Crystal & Space group & System & Functional & Volume [Å³/atom] & experiment \\
\hline
alpha-ThSi2-type strontium disilicide & - & (001) in-plane biaxial strain of -0.75% & DFT-PBE & 22.7 & unstrained SrSi2 (I41/amd): volume = 22.63 Å³/atom (diffraction) \\
ordered AlTe$_{0.5}$Se$_{0.5}$ & P4/mmm, No. 123 & - & DFT-r2SCAN & 20.9 & - \\
CaH$_{12}$O$_{6}$Br$_{2}$ & P321, No. 150 & under uniaxial strain of -0.5% in the [0001] direction & MACE-MPA-0 (machine-learned potential) & 11.3 & unstrained CaH12O6Br2 (P321): volume = 11.04 Å³/atom (diffraction) \\
TiSnO$_{4}$ & Cmmm, No. 65 & - & DFT-PBE & 11.6 & - \\
Ba2ZrSnO6 & P4/mmm & +1.2% biaxial strain in the (110) plane & MACE-MPA-0+D3(BJ) (machine-learned potential) & 15.0 & - \\
PtInPb & Imma, No. 74 & - & DFT (LDA) & 21.5 & - \\
InScAl2Se6 & Cm & - & DFT-PBEsol & 23.6 & - \\
AuNiSn2 & P-6m2 & -1.2% biaxial strain in the (0001) plane & DFT-PBE & 20.1 & - \\
Fe$_{2}$Si$_{5}$ & P4/mmm, No. 123 & - & DFT-PBE & 13.2 & - \\
BiSeBr & Pnma & -0.8% uniaxial strain along [100] & PET-OMat-S+D3(BJ) (machine-learned potential) & 29.2 & - \\
AlSb & I-4m2 & - & WC & 22.8 & AlSb (F-43m): volume = 28.86 Å³/atom (diffraction) \\
Pb$_{3}$Ta$_{2}$O$_{8}$ & C2, No. 5 & - & PET-OMAD-S (machine-learned potential) & 15.0 & - \\
AgAuTe & Fddd, No. 70 & - & DFT-PBEsol & 25.4 & - \\
Ga5AlP6 & Pm & - & GFN1-xTB (tight binding) & 22.3 & - \\
WSeTe & P-6m2, No. 187 & - & r2SCAN+D3(BJ) & 22.9 & - \\
ordered Al$_{0.8}$Ga$_{0.2}$P$_{0.8}$Sb$_{0.2}$ & Cm, No. 8 & (001) in-plane biaxial strain of -3% & PET-OMAD-S (machine-learned potential) & 21.1 & - \\